| crystal | symmetry | system | method | remark | result | measured |
|---|---|---|---|---|---|---|
| MgZnSe2 | P3m1 | - | SevenNet-l3i5+D3(BJ) (machine-learned potential) | - | bulk modulus 54 GPa | - |
| strontium oxide | Fm3̄m | in the unit cell of BaO | DFT (PBEsol) | - | calculated E_g 2.61 eV | unstrained SrO (phase not stated): band gap = 5.7 eV (indirect, approximate) |
| Pb₂ZnTe₃ | I4/mmm | - | DFT (PBE) | - | E_f -0.27 eV/atom | - |
| Mg₅ZnO₆ | P31m | - | DFT (PBEsol) | - | CBM effective mass 0.32 m_0 | - |
| SnSi4C5 | P3m1 | - | GLLB-SC | - | CBM effective mass 0.36 m_0 | - |
| HfZrCN | P4/mmm | 4.5 GPa | DFT (PBE) | - | average volume per atom 12.2 Å³/atom | - |
| YInSi2O7 | C2 | -1% uniaxial strain along [001] | DFT (PBE) | - | cell parameter a 6.837 Å; b-axis lattice constant 8.920 Å; c lattice constant 4.715 Å; D_calc 4.387 g cm⁻³; average distance from each atom to its closest neighbor 1.746 Å; shortest bond length from In to its first coordination sphere 2.183 Å | - |
| antifluorite magnesium stannide | Fm3̄m | in the unit cell of Mg₂Pb | DFT-LDA | doubtful | electronic density of states near the Fermi level (within about 0.2 eV) 0.109 states/eV per atom | - |
| KRbAu₂O₄ | Amm2 | - | PET-MAD-S 1.6+D3(BJ) (machine-learned potential) | - | average volume per atom 20.0 Å³/atom | - |
| cuprite (cuprous oxide) | - | +1.5% axial strain in the [111] direction | rigid-ion Morse (force field) | - | strain-induced change in total energy 0.487 meV atom⁻¹; uniaxial stress σ (positive in tension) 0.791 GPa | - |
| CsCl-type cobalt monosilicide | Pm3̄m | - | WC | doubtful: it includes the strain energy of another functional's geometry | ΔE (vs. P213 phase) 211.1 meV atom⁻¹ | - |
| Ta₅N₆ | P6₃/mcm | +4.5% equibiaxial strain in (101̄0) | MACE-MPA-0 (machine-learned potential) | - | average volume per atom 11.9 Å³/atom | unstrained Ta5N6 (P63/mcm): volume = 10.92 Å³/atom (diffraction) |